With GGA-PBEsol, we obtain for A15 V3Si (Pm-3n) (remark: doubtful) a modulus of rigidity (Hill average) of 33.47 GPa, a Young's modulus (Voigt–Reuss–Hill average) of 95.30 GPa, a c11 of 228.7 GPa, a c12 of 197.7 GPa, a Poisson's ratio (Voigt–Reuss–Hill average) of 0.424 and a longitudinal wave velocity of the polycrystalline aggregate of 6.501 km/s. When it is measured, the Young's modulus is 213 GPa (ultrasonic), the C11 is 233.6 GPa (A15, single crystal, 77 K), the C12 is 151 GPa (A15, single crystal, 77 K), the Poisson's ratio is 0.298 and the longitudinal speed of sound is 7.116 km/s (ultrasonic).

Calculations on Sc₃YN (Pm-3m) with MACE-MPA-0 (machine-learned potential) yield a modulus of rigidity (Hill average) of 36.50 GPa, a Young's modulus (Voigt–Reuss–Hill average) of 91.82 GPa, a c11 of 92.95 GPa, a c12 of 48.21 GPa, a c44 of 50.69 GPa and a Poisson's ratio (Voigt–Reuss–Hill average) of 0.258.

Calculations on rock-salt ScN (Fm-3m) with SevenNet-0 (machine-learned potential) yield a modulus of rigidity (Hill average) of 100.2 GPa, a Young's modulus (Voigt–Reuss–Hill average) of 253.3 GPa, a c11 of 297.8 GPa, a c12 of 119.1 GPa, a c44 of 108.2 GPa and a Poisson's ratio (Voigt–Reuss–Hill average) of 0.264.

Calculations on alpha-Mg3Bi2 (P-3m1) with r²SCAN yield a modulus of rigidity (Hill average) of 16.94 GPa, a Young's modulus (Voigt–Reuss–Hill average) of 44.66 GPa, a c11 of 70.76 GPa, a c12 of 34.99 GPa and a c13 of 19.84 GPa. When it is measured, the shear modulus is 13.4 GPa (resonant ultrasound spectroscopy) and the Young's modulus is 36 GPa (by resonant ultrasound spectroscopy).

With GGA-PBEsol, we obtain for ordered Sn₀.₅Si₀.₅O₂ (Cmmm) a modulus of rigidity (Hill average) of 128.6 GPa, a Young's modulus (Voigt–Reuss–Hill average) of 327.5 GPa, a Poisson's ratio (Voigt–Reuss–Hill average) of 0.274, a longitudinal wave velocity of the polycrystalline aggregate of 8.393 km/s and a transverse acoustic velocity vT in polycrystalline form of 4.683 km/s.

With GGA-PBE, we obtain for ordered Si₀.₅Sn₀.₅ (P-6m2) a modulus of rigidity (Hill average) of 36.47 GPa, a Young's modulus (Voigt–Reuss–Hill average) of 89.69 GPa, a c11 of 111.5 GPa, a c12 of 32.39 GPa, a c13 of 20.20 GPa and a c33 of 128.8 GPa.

Calculations on BaMgF₂Br₂ (Cm) with PET-MAD-S 1.6 (machine-learned potential) yield a modulus of rigidity (Hill average) of 16.44 GPa, a Young's modulus (Voigt–Reuss–Hill average) of 43.05 GPa, a Poisson's ratio (Voigt–Reuss–Hill average) of 0.309, a longitudinal wave velocity of the polycrystalline aggregate of 3.754 km/s, a transverse acoustic velocity vT in polycrystalline form of 1.973 km/s and a Debye characteristic temperature from elastic data of 229.2 K.

With GGA-PBEsol, we obtain for Ga₃PAsSb (P3m1) (remark: doubtful) a modulus of rigidity (Hill average) of 36.82 GPa, a Young's modulus (Voigt–Reuss–Hill average) of 92.94 GPa, a c11 of 116.5 GPa, a c12 of 43.53 GPa, a c13 of 32.58 GPa and a c33 of 136.0 GPa.